## 2H-tungsten(IV) sulfide, two-dimensional (2D) nanosheet, 1-layer slab
HSE06@PBE results
calculated smallest direct gap: 2.427 eV
measured: bulk WS2 (P63/mmc): smallest direct gap = 1.98 eV (300 K, A exciton transition energy, exciton binding not added)

## Bi2Sb2SeTe5 (space group C2/m), sheet, 3 layers
HSE06@PBE results
calculated smallest direct gap: 0.608 eV

## (001) CsGaS<sub>2</sub>-mC16 surface, t<sub>film</sub> = 11.0 Å
PBEsol+D3 results
calculated smallest direct gap: 2.763 eV

## (11-20) KYS<sub>2</sub> surface (space group #166), t<sub>film</sub> = 4.0 Å
AM05 results
calculated smallest direct gap: 3.184 eV

## (0001) layered hexagonal aluminium nitride surface (space group #194), t<sub>film</sub> = 12.6 Å
DFT (LDA) results
calculated smallest direct gap: 3.393 eV
measured: AlN (F-43m): smallest direct gap = 5.93 eV (film, spectroscopic ellipsometry)

## ScGaAlN3 (space group Imm2), (010) surface, 4.3 Å film
RPBE results
calculated smallest direct gap: 2.015 eV

## LaOI (lanthanum oxide iodide) (space group #129), two-dimensional (2D) nanosheet, 1-layer slab
HSE06@PBE results
calculated smallest direct gap: 5.406 eV
measured: bulk LaOI (P4/nmm): optical gap = 4.82 eV (powder, diffuse reflectance edge)

## BiSbI<sub>6</sub> (space group #146), two-dimensional (2D) nanosheet, 3 ML
r2SCAN+D3(BJ) results
calculated smallest direct gap: 2.447 eV

## SrCaH<sub>4</sub>, (010)-cut slab, thickness t ≈ 14 Å (ordered-cell indices), F substitution at the outermost H sites
DFT (PBE) results
calculated smallest direct gap: 3.061 eV

## theta-Al2O3 (space group C2/m), (100) surface, 11.5 Å film
DFT (LDA) results
calculated smallest direct gap: 4.503 eV
measured: bulk Al2O3 (hR10, R-3c): band gap = 8.7 eV (ceramic, >99% purity)

## (110) cadmium tin diphosphide chalcopyrite surface, t<sub>film</sub> = 8.3 Å
optB88-vdW results
calculated smallest direct gap: 0.965 eV
measured: bulk CdSnP2 (I-42d): band gap = 1.2 eV

## α-cristobalite SiO2 (space group P41212), (001) surface, 8.8 Å film
HSE06@PBE results
calculated smallest direct gap: 5.509 eV
measured: bulk SiO2 (P42/mnm): optical gap = 8.75 eV (single crystal, 290 K, optical absorption threshold)